Formula; Symmetry; System; measured; Theory; Remark; Theoretical VBM–CBM gap [eV]
cubic AlCu₄; P2₁3, #198; -; -; vdW-DF3-opt2; -; 0.0
Sc3GaAl4N8; Cm; -1% biaxial strain in the (010) plane; -; DFT-PBEsol; -; 3.1
tetragonal O₄SiW; I4₁md, #109; I41md order; -; MVS; -; 1.4
tetragonal CrF₆Hf; I4/mmm, #139; at 6 GPa; -; DFT-r2SCAN; -; 0.7
trigonal C₄Pb₇Si; P3m1, #156; at 4 GPa; -; DFT-HSE06; -; 0.0
rhombohedral CoIrTi₂; R3̄m, #166; -; -; HSE12s; -; 0.0
1T-titanium(IV) sulfide; P3̄m1, #164; +2% uniaxial strain along [0001], other dimensions held; unstrained TiS2 (C6, P-3m1): optical gap = 0.7 eV (298 K, Ti1+xS2, x near 0); MVS; -; 0.2
monoclinic Ag₂O₄SiZn; Pc, #7; +1.5% biaxial strain in the (010) plane, other dimensions held; -; DFT-r2SCAN; -; 1.0
orthorhombic Mn₂Ni₆PdPt₅Ru₂; Fmm2, #42; -; -; DFT-r2SCAN; -; 0.0
orthorhombic Mg₃MnO₄; Pmmm, #47; -0.8% biaxial strain in the (010) plane; -; DFT-HSE06; -; 3.9
cubic SiV; Fm3̄m, #225; -; -; OFR2; -; 0.0
tetragonal Ba₄H₁₀Sn; I4/m, #87; -; -; M06-SX; -; 1.8
tetragonal Bi₂SeSr₄; I4/mmm, #139; -; -; DFT (LDA); doubtful: the gap is so narrow that the bands may be crossed or inverted; 0.1
SrTaNO2; Ima2; -; SrTaNO2 (alloy, I4/mcm): band gap = 2.16 eV (diffuse reflectance); GW (G₀W₀@PBEsol); -; 1.8
Cu2TeI6; R-3; -; -; HSE06+D3; -; 2.1
Cu3AgNb4O12; P1; at 2.5 GPa; -; DFT-HSE06; -; 1.9
monoclinic AlB₂BiO₆; C2, #5; +3.38% shear strain between [100] and [010]; -; PBE0@PBE; -; 6.3
orthorhombic Au₅Mg₃PdZn₃; Imm2, #44; +1% uniaxial strain along [100]; -; DFT-PBEsol; -; 0.0
rhombohedral Sr₄Te₃; R3̄m, #166; -1.6% uniaxial strain along [1-100]; -; HSE12; -; 0.0
Hf3Pb3C4Ge2; Pmm2; -; -; DFT-HSE06; -; 0.0
monoclinic B₂Br₅Cl; Pm, #6; at 1 GPa; -; DSH; -; 6.6
monoclinic Al₄AsIn₂PSb₄; Cm, #8; +3.38% shear strain between [001] and [010]; -; vdW-DF2; -; 0.0
tetragonal C₂LaRu; P4₁, #76; -; -; optPBE-vdW; -; 0.0
Ba2GaNbO6; P4/mmm; -0.8% uniaxial strain along [100]; -; DFT-PBEsol; -; 0.6